Within PBEsol0, a neutral Si-on-Ge antisite (next to 4 Ge) in Ge3Si (C2/m) (under +1% of biaxial strain in the (11-20) plane, 32-atom cell) is found to have a theoretical largest energy gap near the Fermi level of 1.338 eV and a theoretical gap between the highest occupied and lowest unoccupied levels of 1.338 eV.
A neutral Sb-on-I antisite (site 2 of 2) in Sb2SSeI2 (Pmn21) (24-atom cell) was studied in HSE06@PBE, where its theoretical largest energy gap near the Fermi level equals 0.986 eV and its theoretical gap between the highest occupied and lowest unoccupied levels equals 0.986 eV.
A neutral Zr-on-Ge antisite defect (Zr_Ge) in ZrGeSi₄N₈ (C2/m) (56-atom host supercell) was studied in PW91, where its theoretical largest energy gap near the Fermi level equals 1.111 eV and its theoretical gap between the highest occupied and lowest unoccupied levels equals 1.111 eV.
monoclinic ZnWO₄ was studied in HSE, where its theoretical largest energy gap near the Fermi level equals 4.435 eV and its theoretical gap between the highest occupied and lowest unoccupied levels equals 4.435 eV.
ordered Sn₀.₅Si₀.₅C (P3m1) was studied in LDA, where its theoretical largest energy gap near the Fermi level equals 0.730 eV and its theoretical gap between the highest occupied and lowest unoccupied levels equals 0.730 eV.
Within PBE0@PBE, N incorporated on the O sublattice (N_O) in GaAlO₃ (R3̄) (N doping level: 8.33%) (remark: doubtful) is found to have a theoretical largest energy gap near the Fermi level of 2.940 eV. In experiments on GaAlO3 (alloy, R-3c), the band gap is 6.45 eV (film, XPS energy-loss onset).
Within HSE06@PBE, HfC (P6₃mc) is found to have a theoretical largest energy gap near the Fermi level of 1.522 eV and a theoretical gap between the highest occupied and lowest unoccupied levels of 1.522 eV.
CdHgSe2 (P3m1) was studied in HSE, where its theoretical largest energy gap near the Fermi level equals 0.584 eV and its theoretical gap between the highest occupied and lowest unoccupied levels equals 0.584 eV.
LiNaAg2O2 (C2/c) was studied in PBE0, where its theoretical largest energy gap near the Fermi level equals 2.874 eV and its theoretical gap between the highest occupied and lowest unoccupied levels equals 2.874 eV.
Within PBEsol+D3(BJ), Ge incorporated on the Ga sublattice (Ge_Ga) (site 2 of 3) in ordered In₀.₅Ga₀.₅N (Cm) (1 of 9 replaced) is found to have a theoretical largest energy gap near the Fermi level of 0.354 eV and a theoretical gap between the highest occupied and lowest unoccupied levels of 0.000 eV. Measurements on In0.5Ga0.5N (alloy, wurtzite, P63mc) find a band gap of 1.75 eV (film, 295 K, optical absorption).
Within rev-vdW-DF2, Si incorporated on the Al sublattice (Si_Al) in zinc blende AlAs (F4̄3m) (1 of 27 replaced) is found to have a theoretical largest energy gap near the Fermi level of 1.133 eV and a theoretical gap between the highest occupied and lowest unoccupied levels of 0.000 eV. When undoped AlAs (F-43m) is measured, the band gap is 2.17 eV (298 K).
Within GGA-PBE, Ga incorporated on the Si sublattice (Ga_Si) in zinc blende Si₀.₅Ge₀.₅ (F4̄3m) (Ga doping level: 12.5%) is found to have a theoretical largest energy gap near the Fermi level of 0.335 eV and a theoretical gap between the highest occupied and lowest unoccupied levels of 0.000 eV. When Si0.5Ge0.5 (alloy, amorphous) is measured, the optical gap is 1.45 eV (film, hydrogenated a-Si,Ge:H, about 50 at.% Ge, glow discharge, Tauc plot).
A neutral F vacancy (V_F) in rutile NiF₂ (24-atom host supercell) was studied in PBE0 (remark: doubtful), where its theoretical largest energy gap near the Fermi level equals 2.455 eV. In experiments on undoped NiF2 (P42/mnm), the band gap is 9.0 eV.
Within GGA-PBE, B incorporated on the Si sublattice (B_Si) in GeSi₂O₆ (C2) (B doping level: 25%) is found to have a theoretical largest energy gap near the Fermi level of 4.305 eV and a theoretical gap between the highest occupied and lowest unoccupied levels of 0.070 eV.
A neutral Cu interstitial (Cuᵢ) in ZnSiN₂ (P3m1) (36-atom host supercell) was studied in LDA, where its theoretical largest energy gap near the Fermi level equals 0.808 eV and its theoretical gap between the highest occupied and lowest unoccupied levels equals 0.201 eV.
V substituting for W in WMoO6 (P4cc) (1 in 4) was studied in HSE03, where its theoretical largest energy gap near the Fermi level equals 0.278 eV, its theoretical gap between the highest occupied and lowest unoccupied levels equals 0.278 eV and its max. atomic spin moment ms equals 0.233 Bohr magnetons.